First-principles data

| Formula | Space group | System | Theory | Remark | Result | experiment |
|---|---|---|---|---|---|---|
| ZnP2O4H4 | Pmma | neutral H vacancy (site 1 of 2), 44-atom cell, from the pure elements | r2SCAN+D3(BJ) | - | defect formation energy 1.67 eV | - |
| ordered Mg₀.₁₂₅Zn₀.₈₇₅O | Cm | neutral zinc vacancy defect (VZn) (site 5 of 7), 32-site supercell, all Δμ = 0 relative to the elemental phases | MACE-MPA-0 (machine-learned potential) | - | defect formation energy 4.56 eV | - |
| Ir₂Co₅(001) surface | C2/m | 11.2 Å thick film | mTASK | - | mean density of states in a window of roughly ±0.2 eV centred on E_F 0.668 states/eV per atom; spin polarization around the Fermi energy -61.62 %; highest spin magnetic moment among all atomic sites 2.352 μ_B | - |
| Pb₃Sn₂Se₅ | R-3m | - | HSE12 | - | calculated direct band gap 0.452 eV | - |
| TaCo2Al | Fm-3m | Na substituting for Ta, 1 in 8 | PBEsol+DMFT | - | largest long-lived d-shell local moment in the paramagnetic state 0.500 μ_B; highest instantaneous on-site magnetic moment of the d electrons 1.461 μ_B | - |
| CaIrO₃ | P6₃22 | rhodium dopant on an iridium site (RhIr), 1 out of 6 | MN15-L | - | mean density of states in a window of roughly ±0.4 eV centred on E_F 0.382 states/eV per atom | - |
| HfNb₂TiO₈ | Pm | fluorine dopant on an oxygen site (FO) (site 1 of 8), 1 out of 16 | PBEsol | - | substitution energy 1.10 eV | - |
| K₂AuBr₅ | C2/m | - | vdW-DF-cx | - | calculated energy band gap 0.86 eV | - |
| ordered Ba₀.₅Sr₀.₅ | P-3m1 | - | r2SCAN | - | ΔH_f 0.03 eV per atom | - |
| chalcopyrite CdSiAs₂ | I-42d | niobium dopant on a cadmium site (NbCd), 1 out of 10 | HSE06 | - | substitution energy 1.94 eV | - |
| Cs₂RbFeF₆ | Fm-3m | manganese dopant on an iron site (MnFe), 1 out of 4 | r2SCAN | - | total spin magnetic moment of the cell 19 μ_B; highest spin magnetic moment among all atomic sites 4.266 μ_B | - |
| In₆N₅As | P31m | neutral arsenic-on-indium antisite (AsIn) (site 3 of 3), 36 atoms/cell | HSE06 | - | calculated largest eigenvalue gap in the neighborhood of the Fermi level 0.727 eV; calculated energy of the lowest unoccupied state relative to the highest occupied state 0.727 eV | - |
| Cu2GaAlTe4 | I-42m | neutral Te vacancy, 32-atom cell, from the pure elements | r2SCAN | doubtful | defect formation energy 2.89 eV | - |
| Pt₅AlSi | P4/mmm | neutral silicon vacancy defect (VSi), 28-site supercell, all Δμ = 0 relative to the elemental phases | PBEsol | - | defect formation energy 4.61 eV | - |
| In₂Al₅P₃As₄ | R3m | silicon dopant on a phosphorus site (SiP) (next to 4 Al), 1 out of 9 | r2SCAN | doubtful | total spin magnetic moment of the cell 0.998 μ_B | - |
| RuGa₂ | Fddd | - | r2SCAN | - | volume 14.0 A^3/atom | - |
| Hf₂Ta₅NbC₆ | R3m | well-separated dopants | r2SCAN+SOC | doubtful: it includes the strain energy of another functional's geometry | pair interaction energy E_int (negative values indicate attraction) -0.062 eV | - |
| Sr₂LaRh | R3m | - | r2SCAN+SOC | - | ΔH_f -0.32 eV per atom | - |
| Pt3Al | Pm-3m | (311) surface, 7.0 Å film | HSE06 | doubtful: it includes the strain energy of another functional's geometry | surface energy 2.03 J m-2 | - |
| HfO₂(001) surface | Pbcn | 10.4 Å thick film | r2SCAN+D3(BJ) | - | calculated energy band gap 4.16 eV | bulk HfO2 (monoclinic, P21/c): band gap 5.7 eV |
| Pt₆Ni₅Si(010) surface | Cmmm | 17.3 Å thick film | PBEsol | - | magnetic moment 0.31 Bohr magnetons per atom | - |
| Co₂Cu₅(11-20) surface | R-3m | 3.7 Å thick film | r2SCAN | doubtful | mean density of states in a window of roughly ±0.2 eV centred on E_F 0.395 states/eV per atom; spin polarization around the Fermi energy -39.04 % | - |
| IrSn | P-3m1 | Lu substituting for Sn, 1 in 18 | PBEsol | - | mean density of states in a window of roughly ±0.4 eV centred on E_F 0.449 states/eV per atom | - |
| ordered Sc₂Te₁.₇₅Se₁.₂₅ | Pm | - | PET-MAD-S 1.6 (machine-learned potential) | - | θ_D^el 243.9 K | - |
| NdSeF | P4/nmm | neutral Nd vacancy, 24-atom cell | MVS | doubtful | total spin magnetic moment of the cell 23.54 μ_B; highest spin magnetic moment among all atomic sites 3.026 μ_B | - |
| Sr₂SnO₂S₂(010) surface | C2/m | 7.6 Å thick film | r2SCAN | - | surface energy 0.79 J m-2 | - |
| CaMgGe(100) surface | Pnma | 11.1 Å thick film | HSE03+SOC | - | EA 1.83 eV | - |
| InGaAl₅P₇ | R3m | neutral phosphorus vacancy defect (VP) (site 5 of 7), 42-site supercell, all Δμ = 0 relative to the elemental phases | MACE-MPA-0 (machine-learned potential) | - | defect formation energy 3.28 eV | - |
| Ba₄Sn₂Bi₅ | P2/m | - | LDA | - | mean density of states in a window of roughly ±0.4 eV centred on E_F 0.462 states/eV per atom | - |
| RbBi₂Br₇(010) surface | P-1 | 9.1 Å thick film | vdW-DF3-opt1 | - | valence band maximum below the vacuum level 7.01 eV | - |
| delafossite AgAlO₂ | R-3m | selenium dopant on an oxygen site (SeO), 1 out of 26 | LDA | - | calculated largest eigenvalue gap in the neighborhood of the Fermi level 1.265 eV; calculated energy of the lowest unoccupied state relative to the highest occupied state 1.265 eV | undoped AgAlO2 (3-layer polytype, R-3m): band gap 3.2 eV (powder, diffuse reflectance) |
| SrZrO₃(110) surface | C2/c | 11.1 Å thick film | r2SCAN+D3(BJ) | - | EA 2.07 eV | - |